Formula  Symmetry  Case  Method  Remark  Result  measured
TiNbCo4  Pmma  +1.6% biaxial strain in the (010) plane  GGA-PBE  -  magnetization M 0.22 Bohr magnetons per atom  -
ordered In0.5Ga0.25Al0.25As  Pm, #6  (100)-plane biaxial strain: +3%  GGA-PBE  -  d_max from Al to its first coordination shell 2.596 Å; strain component in the direction normal to (100) -1.306 %  -
TlInAsBr  Fmmm, #69  (001)-plane biaxial strain: -1.5%  GGA-PBE  -  V/N 30.8 Å^3/atom  -
SnSi7  R3m  +2% biaxial strain in the (0001) plane  PET-OMAD-S (machine-learned potential)  -  total energy per atom referenced to zero strain 8.588 meV atom⁻¹; average in-plane stress (tensile positive) 3.112 GPa  -
zinc-blende CdS  F-43m, #216  -  PBE+D3(BJ)  -  V/N 25.2 Å^3/atom  volume = 24.81 Å³/atom (diffraction)
KAgB2H8  P3m1  -  PET-OMAD-S (machine-learned potential)  -  V/N 12.8 Å^3/atom  -
B1 InN  -  (001)-plane biaxial strain: +0.75%  GGA-PBEsol  -  V/N 12.7 Å^3/atom  unstrained InN (P63mc): volume = 15.39 Å³/atom (diffraction)
La2YLuO6  Pm, #6  -  MACE-MPA-0 (machine-learned potential)  -  bulk modulus B0 86 GPa  -
MgNiFe4O8  R3m  -  PBE+U  -  largest local spin magnetic moment μ_spin 4.190 μB  -
CsAuTe  Pmma, #51  (001)-plane biaxial strain: -1.2%  GGA-PBEsol  doubtful  static dielectric constant 10.1  -
ordered HfGe0.5Si0.5O4  I-4m2, #119  -  GGA-PBEsol  -  V/N 11.1 Å^3/atom  -
Sc2PbSnO6  R-3, #148  -  SevenNet-l3i5 (machine-learned potential)  without LO-TO splitting  top zone-centre optical mode 643 cm-1  -
ZrTa2Mo3C6  P2/m, #10  -  PET-MAD-S 1.6 (machine-learned potential)  -  ΔEf -0.37 eV per atom  -
ordered CoSi0.25Ge0.75  R3, #146  -  GGA-PBEsol  -  V/N 11.6 Å^3/atom  -
rutile FeF2  P42/mnm, #136  cell parameters taken from MnF2  PBE0  -  calculated energy band gap 4.28 eV  -
Ge2Sb2S2Te3  Cm, #8  -  SevenNet-0 (machine-learned potential)  -  V/N 31.5 Å^3/atom  -
Zn2SnGeO6  R3  -1.6% biaxial strain in the (0001) plane  GGA-PBEsol  doubtful  hole eff. mass (directional harmonic avg.) 2.044 mₑ  -
ordered Mo0.75W0.25SSe  -  two-dimensional crystal  MS2  doubtful  electron affinity χ 3.63 eV  -
SrAl2TiO6  P4/mmm, #123  -  GGA-PBE  -  calculated energy band gap 0.35 eV  -
Sc2InN3  P4/mmm, #123  -  GGA-PBEsol  -  elastic stiffness coefficient c33 336.2 GPa; elastic stiffness coefficient c44 138.5 GPa; Poisson's ratio (Voigt–Reuss–Hill average) 0.228; polycrystalline longitudinal elastic wave velocity vl 8.017 km/s; polycrystalline transverse sound velocity 4.758 km/s; elastic Debye temperature θD 692.0 K  -
MgCoO2  P3m1, #156  -  MACE-MPA-0 (machine-learned potential)  not the ground state  bulk modulus B0 133 GPa  -
TiTaAl4  Imma, #74  (100)-plane biaxial strain: +2.4%  GGA-PBEsol  -  a-axis length 3.860 Å; unit cell dimension b 4.028 Å; lattice constant c 24.94 Å; calculated density 5.769 g/cm3; nearest-neighbor distance averaged over all atoms 2.729 Å; d_min(Ta–first shell) 2.742 Å  -
TiIrCoNi  Pmmm, #47  -  GGA-PBEsol  -  calculated density 12.16 g/cm3; nearest-neighbor distance averaged over all atoms 2.580 Å; a-axis length 3.634 Å; unit cell dimension b 3.664 Å; lattice constant c 3.668 Å; ⟨dNN⟩ (Ti site, 12-fold coordination) 2.585 Å  -
HfMoO5  C2/m, #12  -2.4% [100] uniaxial strain  r²SCAN  -  total energy per atom referenced to zero strain 4.029 meV atom⁻¹; σ_uniaxial (tensile > 0) -3.672 GPa  -